| compound | symmetry | system | expt. | method | result |
|---|---|---|---|---|---|
| Sr2Cu4SnSb3 | P-4m2 | - | - | r²SCAN | avg. Bader charge (Sr) 1.41 e; avg. Bader charge (Cu) -0.17 e; avg. Bader charge (Sn) -0.10 e; avg. Bader charge (Sb) -0.68 e |
| CrFe4 | Fmmm | - | - | r²SCAN | reflectance at 450 nm 55 %; reflectance at 550 nm 57 %; reflectance at 633 nm 58 %; reflectance at 650 nm 59 % |
| CsNpRuS3 | P21/m | - | - | HSE | calculated band gap Eg 0.00 eV |
| NaZnSbS3 | P2_1/m | - | - | r2SCAN+rVV10 shifted to the HSE06 gap | refractive index n (λ → ∞) 2.41; ε_inf 5.79; optical constant n at 589 nm 2.60; Δn(λ → ∞) 0.377; birefringence value (Δn) at λ = 589 nm 0.519; direct-transition absorption onset at α = 1 × 10⁴ cm⁻¹ 2.86 eV |
| Sr2IrIn6 | P-3m1 | - | - | r²SCAN | occupation n_5d per Ir atom 8.2; mean energy of the filled iridium 5d states measured from the Fermi level -2.35 eV; occupation n_5s per In atom 1.2; mean energy of the filled indium 5s states measured from the Fermi level -5.51 eV; occupation n_5p per In atom 2.2; mean energy of the filled indium 5p states measured from the Fermi level -2.79 eV |
| Pb2PoS | R-3m | - | - | HSE | calculated band gap Eg 0.68 eV |
| Pr2Fe2O3Se2 | I4/mmm | - | - | r²SCAN | m* of holes parallel to the (001) plane 3.9 mₑ |
| MgRhIrSi | F-43m | 193Ir Mössbauer effect | - | r²SCAN | δ(Ir) relative to metallic Ir -0.65 mm/s; quadrupole splitting (QS) at the Ir site 0.00 mm/s |
| Tl5LaSe4 | C2/m | - | - | r2SCAN+rVV10 | electron band mass 0.31 mₑ |
| Ni2IrPt | P4/mmm | - | - | r²SCAN | plasma frequency ωp 4.25 eV; rms band velocity at the Fermi level 3.46 ×10⁵ m/s; product of electrical resistivity ρ and carrier mean free path λ 10.4 ×10⁻¹⁶ Ω m²; lowest plasma frequency ωp 2.68 eV; Drude plasma energy (maximum over directions) 4.85 eV; product of resistivity and electron mean free path along the most favourable axis 8.07 ×10⁻¹⁶ Ω m² |
| RbIn2TiI6 | P1 | - | - | HSE | calculated lowest direct bandgap 1.72 eV; calculated Eg (with SOC) 1.59 eV |
| HfTiIr4Zn2 | P4/mmm | - | - | r²SCAN | DOS at EF with SOC 0.09 per eV per atom; cohesion energy calculated with SO coupling 5.68 eV atom⁻¹ |
| KNaMoS4 | P2_1/m | - | - | r2SCAN+rVV10 shifted to the HSE06 gap | refractive index n (λ → ∞) 2.40; ε_inf 5.75; optical constant n at 589 nm 2.77; Δn(λ → ∞) 0.052; birefringence value (Δn) at λ = 589 nm 0.156; direct-transition absorption onset at α = 1 × 10⁴ cm⁻¹ 2.39 eV |
| C10H2Ag4O8 | P2_1/c | - | volume = 11.96 Å³/atom (296 K, diffraction) | r2SCAN+rVV10 | volume 11.4 A^3/atom |
| CdZnF4 | I41/a | - | - | r²SCAN | occupation n_4d per Cd atom 10; occupied Cd 4d band center relative to the valence band maximum -4.57 eV; occupation n_3d per Zn atom 10; occupied Zn 3d band center relative to the valence band maximum -2.45 eV; occupation n_2p per F atom 5.8; occupied F 2p band center relative to the valence band maximum -1.90 eV |
| BaSr2Fe2O6 | I4/mmm | - | - | HSE | calculated lowest direct bandgap 3.13 eV |